When CeMo2O7 (cerium molybdenum oxide) (P2_1/m, no. 11) is calculated with r²SCAN+U, the average volume per atom is 12.9 Å³ per atom.
When BaIn2As2 (R-3m) is calculated with r2SCAN, the magnetization M is 0.00 μB per atom.
We ran r2SCAN on CoRh9 intermetallic (C2/m, no. 12) and found that its crystallographic density D_x is 12.11 g/cm^3, its signed distance to the hull of all other phases (positive above) is 19 meV/atom, its cohesive energy per atom is 5.35 eV/atom and its density of states at the Fermi level is 1.12 per eV per atom.
We ran PBE on LiCr2Te4 (C2/m) and found that its magnetization M is 0.77 μB per atom.
When BiCl3 (P21/c) is calculated with r2SCAN, the calculated E_g (direct) is 3.70 eV.
When BaCoSiO4 (barium cobalt orthosilicate) (I-4, no. 82) is calculated with r²SCAN+U, the average volume per atom is 16.6 Å³ per atom.
As measured, Li2WO4 (R-3) has a volume of 13.61 Å³/atom (diffraction). When lithium tungsten oxide-I is calculated with HSE06, the average volume per atom is 13.7 Å³ per atom.
When KBrF6 (potassium hexafluorobromate(V)) (F-43m, no. 216) is calculated with PBE0, the magnetization M is 0.00 μB per atom.
When C4H6S6 (C2, no. 5) is calculated with r²SCAN+D4, the magnetization M is 0.00 μB per atom.
We ran r2SCAN on NbGaSi (niobium gallium silicide) (C2/c, no. 15) and found that its crystallographic density D_x is 6.82 g/cm^3, its cohesive energy per atom is 5.04 eV/atom and its density of states at the Fermi level is 0.30 per eV per atom.
We ran r2SCAN on rhodarsenide (Rh2As) and found that its crystallographic density D_x is 10.83 g/cm^3, its signed distance to the hull of all other phases (positive above) is 109 meV/atom, its cohesive energy per atom is 5.00 eV/atom and its density of states at the Fermi level is 0.67 per eV per atom.
We ran HSE06 on CaYbO2 (calcium ytterbium oxide) (R-3m, no. 166) and found that its calculated E_g (direct) is 1.16 eV.